Calculated properties

With DFT (r2SCAN), we obtain for the (110) face of tetragonal niobium tungsten silicide Nb$_4$WSi$_3$ (space group #140) an E$_{surf}$ of 2.59 J/m^2.
With DFT (r2SCAN), we obtain for tetragonal intermetallic Sc$_4$CuAg$_2$ (space group #139) a theoretical density of 5.51 g/cm³, an energy relative to competing phases of 22 meV per atom, an atomization energy per atom of 3.90 eV/atom and a N(E$_F$) of 0.70 per eV per atom.
Calculations on monoclinic GeSi$_2$As$_3$ (space group #12) with r2SCAN+D4 yield a rigidity modulus of 22 GPa and an elastic modulus (E) of 54 GPa.
With DFT (r2SCAN), we obtain for monoclinic RbZn$_4$(BO$_3$)$_3$ (space group #13) a single-particle level of the hole polaron measured from the VBM of 1.81 eV and a STH binding energy of 0.70 eV.
With DFT (r2SCAN), we obtain for orthorhombic thallium strontium magnesium oxide TlSr$_7$Mg$_{16}$O$_{24}$ (space group #69) a net spin moment of 0.00 μB/atom.
With DD-r2SCANH with spin-orbit coupling, we obtain for orthorhombic barium strontium lanthanum oxide BaSrLa$_4$O$_8$ (space group #26) a theoretical VBM–CBM gap of 5.50 eV.
With DFT (r2SCAN), we obtain for tetragonal intermetallic Mg$_2$Zr (space group #139) a formation energy of 0.00 eV/atom.
Calculations on cubic intermetallic CdZn$_2$ (space group #225) with DFT (r2SCAN) yield a net spin moment of 0.00 μB/atom.
Calculations on the (213) surface of ScNbNi2Sn2 (space group I-42d) (no spin) with DFT (r2SCAN) (remark: may be polar) yield an E$_{surf}$ of 2.06 J/m^2.
With r2SCAN+rVV10, we obtain for cubic GeTe (space group Fm-3m) a rigidity modulus of 48 GPa and an elastic modulus (E) of 110 GPa. As measured, GeTe (R3m) has a shear modulus of 23.4 GPa (ultrasonic pulse-echo time of flight). As measured, GeTe (rhombohedral, R3m) has a Young's modulus of 58.5 GPa (ceramic, 300 K, derived from ultrasonic sound velocities).
With DFT (r2SCAN), we obtain for tetragonal manganese silicide Mn$_{13}$Si$_3$ (space group #99) a theoretical density of 6.61 g/cm³, an energy relative to competing phases of 60 meV per atom, an atomization energy per atom of 3.65 eV/atom and a N(E$_F$) of 0.61 per eV per atom.
Calculations on monoclinic calcium indium tantalum oxide Ca$_2$InTaO$_6$ (space group #14) with hybrid DFT (HSE06) yield a theoretical direct gap E$_g$^dir of 5.85 eV.
With DFT (r2SCAN), we obtain for Sc2Rh3Ga (space group R-3m) a formation energy of -0.89 eV/atom.
With r2SCAN+rVV10, we obtain for cubic scandium carbide Sc$_4$C$_3$ (space group #221) a cell volume per atom of 14.3 Å³ per atom.
Calculations on petzite (Ag3AuTe2) with hybrid DFT (HSE06) yield a theoretical direct gap E$_g$^dir of 0.63 eV and a theoretical E$_g$^SOC of 0.52 eV. Experiment gives it a band gap of 0.58 eV (cubic petzite, powder, 300 K, UV-Vis-NIR diffuse reflectance).
Calculations on Sr2AgHg (space group Amm2) with r2SCAN+rVV10 yield a theoretical density of 6.30 g/cm³, an energy relative to competing phases of 18 meV per atom, an atomization energy per atom of 2.36 eV/atom and a N(E$_F$) of 0.64 per eV per atom.
Calculations on monoclinic Sc$_3$SiSe$_2$ (space group #15) with r2SCAN+rVV10 yield a minimum swap energy ΔE$_{swap}$ over pairs of unlike atoms of 6.10 eV.
With r2SCAN+rVV10, we obtain for the (112) surface of La5Ga2Bi (space group I4/mcm) an E$_{surf}$ of 0.99 J/m^2.
Calculations on the (001) face of tetragonal intermetallic Ni$_4$AuAl$_3$ (space group #123) (spin-restricted) with DFT (r2SCAN) yield an E$_{surf}$ of 1.92 J/m^2.
Calculations on orthorhombic hafnium niobium boride HfNbB$_2$ (space group #38) with r2SCAN+rVV10 yield a bulk modulus B$_0$ of 237 GPa.
Calculations on monoclinic barium manganese ruthenium oxide BaMn$_2$Ru$_4$O$_{11}$ (space group #15) with DFT (r2SCAN) yield a formation energy of -1.65 eV/atom.
Calculations on CdSnBiAs (space group Cc) with r2SCAN+rVV10 yield a formation energy of -0.04 eV/atom.
With r2SCAN+rVV10, we obtain for rhombohedral chromium zirconium selenide CrZr$_3$Se$_8$ (space group #166) an interlayer slip barrier per unit area of 2.97 meV/Å² and an energy barrier for interlayer sliding at the more resistant gap if two exist of 2.97 meV/Å².
Calculations on Tm2S3 (space group P21/m) with DD-RSH-CAM (remark: 4f levels left out) yield a theoretical excess of the smallest direct bandgap over the fundamental bandgap at the DD-RSH-CAM level of 0.00 eV.